Computed values

## tetragonal PbTiO3 (P4mm), -1% biaxial strain in the (001) plane
DFT-r2SCAN results
remark: without LO-TO splitting
highest zone-center phonon: 754 cm⁻¹
observed: unstrained PbTiO3 (tetragonal perovskite, P4mm): highest zone-centre phonon = 626.8 cm⁻¹ (ceramic, 300 K, unpolarised Raman)

## NaBiZr2O6 (P4mm)
DFT-r2SCAN results
remark: doubtful
hole mass (harmonic mean over directions): 1.841 m_e

## Ba2MnSn2O7 (P-421m)
DFT-r2SCAN results
largest spin moment on one atom: 4.460 μB

## ZnSn3O4 (P4mm)
rev-vdW-DF2 results
hole mass (harmonic mean over directions): 0.910 m_e

## Co6TaGeSi (P-6), spins ferromagnetic
DFT (LDA) results
calculated band gap: 0.00 eV

## GaAlB2N4 (P3m1)
DFT-PBEsol results
remark: without LO-TO splitting
highest zone-center phonon: 1183 cm⁻¹

## InN (P63/mmc)
DFT (LDA) results
shear modulus (Hill average): 39.82 GPa
Young's modulus (Hill average): 110.8 GPa
energy relative to the wurtzite structure: 324.9 meV/atom
Poisson's ratio (Hill average): 0.391

## MnFe2Pt4Ni5 (Pmm2), -1.5% uniaxial strain along [100]
DFT-PBEsol results
longest distance from Ni to its first shell of neighbours: 2.721 Å
mean transverse strain: 0.572 %

## InNbO4 (P-4m2), at 4 GPa
DFT-r2SCAN results
remark: doubtful
electron effective mass: 0.72 electron masses

## tetragonal BaTiO3, -1% uniaxial strain along [100]
GLLB-SC results
remark: doubtful
hole mass (harmonic mean over directions): 1.344 m_e

## TaTeSe, sheet
MACE-MPA-0 (machine-learned potential) results
remark: without LO-TO splitting
highest zone-center phonon: 237 cm⁻¹

## MgCo6Ge6 (P6/mmm), -0.5% biaxial strain in the (10-10) plane
DFT-PBE results
volume: 13.1 Å³ per atom
observed: unstrained MgCo6Ge6 (P6/mmm): volume = 13.27 Å³/atom (diffraction)

## PdAu3 (P-6m2)
EAM (force field) results
volume: 16.5 Å³ per atom

## CsRe2P2 (I4/mmm)
DFT (LDA) results
density of states within about 0.2 eV of the Fermi level: 0.719 states/eV per atom

## GaTe, sheet, +2% uniaxial strain in its plane, at right angles to a shortest lattice vector
DFT-PBEsol results
hole mass (harmonic mean over directions): 0.325 m_e
energy relative to the unstrained cell: 1.590 meV/atom
uniaxial stress, positive in tension: 0.729 N/m

## Co3PdB2 (Fmm2)
PET-OMat-S (machine-learned potential) results
lowest optical phonon at the zone centre (negative if imaginary): -59.54 cm⁻¹